Calculated properties

crystal; symmetry; system; method; remark; result; measured
BaAg2SnS4; I222; (010) surface, 3.6 Å film; DFT (PBEsol); -; theoretical band gap 2.05 eV; bulk BaAg2SnS4 (orthorhombic, I222): band gap = 1.88 eV (single crystal)
Mo1 Nb1 Se4; Cm; -; vdW-DF-cx; -; volume 21.0 Å³ per atom; -
ordered WGe₀.₅Si₁.₅; Cmmm; -; AM05; -; density of states within about 0.4 eV of the Fermi level 0.153 states/eV per atom; -
(010) alpha-V₂O₅ surface; Pmmn; 17.5 Å film; DFT-LDA; -; electron affinity 6.05 eV; V2O5 (Pmmn): electron affinity = 6.46 eV
Si2 Zr3; -; thin (100)-oriented layer, about 11 Å thick, with As for the outermost Si; DFT (PBEsol); -; theoretical band gap 0.00 eV; -
Ir1 O4 Ti1; P4̄2₁m; neutral O vacancy (VO) (next to 1 Ir and 2 Ti), 24-atom cell; DFT (r2SCAN); -; density of states within about 0.4 eV of the Fermi level 0.310 states/eV per atom; -
(001) Au1 Bi2 Pd1 Sn6 surface; P2; 5.9 Å film; DFT (PBEsol); -; "mean distance to the nearest neighbour 2.794 Å; distance between the film's outermost nuclei 3.204 Å; shortest distance between two atoms 2.726 Å"; -
zinc-blende HgSe; -; -; DFT (PBE); -; theoretical gap between filled and empty levels 0.000 eV; -
Ca2 Ni5 Zn5; P3̄m1; -; MACE-MPA-0 (machine-learned potential); -; bulk modulus 84 GPa; -
(112̄0) ordered Mg₀.₅Zn₀.₅Se surface; P3m1; 8.2 Å film; DFT-LDA; -; theoretical smallest direct gap 2.272 eV; -
Y3GaSc6N10; Pm; -; TPSS; doubtful: it includes the strain energy of another functional's geometry; formation energy -1.68 eV per atom; -
Sn5S7Se3; P3m1; -; PET-OMat-S+D3(BJ) (machine-learned potential); -; "elastic constant C44 7.83 GPa; Poisson's ratio (Hill average) 0.268"; -
(101) K1 Ni2 S2 surface; I4/mmm; 3.7 Å film; DFT (PBE); doubtful; net magnetic moment 0.10 μB per atom; -
(001) F4 K2 Mn1 surface; I4/mmm; 13.1 Å film; DFT (PBEsol); -; theoretical band gap 0.96 eV; -
Al2 Cl5 F1; I4/mmm; -; DFT (r2SCAN); -; "density 2.329 g/cm³; mean distance to the nearest neighbour 2.144 Å; lattice constant a 6.602 Å; lattice constant c 8.185 Å; mean distance from F to its 2 nearest neighbours 1.845 Å; mean distance from Cl to its 2 nearest neighbours 2.324 Å"; -
C1 Mn2 Na2 S1; P4mm; -; rVV10; -; "density of states within about 0.4 eV of the Fermi level 0.658 states/eV per atom; spin polarisation near the Fermi level -12.49 %; largest spin moment on one atom 1.078 μB"; -
PbSrNb2O6; I-42m; (100) surface, 11.5 Å film; DFT (r2SCAN); doubtful: it includes the strain energy of another functional's geometry; surface energy 1.12 J/m²; -
Ga4 S1 Se1 Te2; -; 2D form; hybrid DFT (HSE06); doubtful; electron affinity 3.47 eV; -
Hf1 O6 Sr2 Ti1; I4/m; -; SevenNet-l3i5 (machine-learned potential); -; highest zone-centre vibration of the computed cell 797.4 cm⁻¹; -
ordered Mg₀.₅Zn₀.₅O; C2/m; neutral Mg vacancy (VMg), 48-atom cell; DFT (r2SCAN); doubtful; net spin moment of the cell 2 μB; -
ordered PbTe₀.₅S₀.₅; P4/mmm; I dopant on a Te site (ITe), 1 in 8; DFT (PBEsol); -; substitution energy 0.00 eV; -
6H-CdI2; P-3m1; sheet, 1 layer; DFT (PBE); -; theoretical band gap 2.44 eV; CdI2 (P63mc): band gap = 3.2 eV (an indirect gap, at an unstated temperature, by optical absorption, on a single crystal)
Al4 S1 Se1 Te2; P3m1; Sn dopant on an Al site (SnAl) (site 2 of 4), 1 in 16; PBEsol+D3; doubtful; "net spin moment of the cell 0.082 μB; largest spin moment on one atom 0.015 μB"; -
(001) scheelite SrWO₄ surface; -; 8.9 Å film; HSE06@PBE; -; theoretical band gap 6.33 eV; -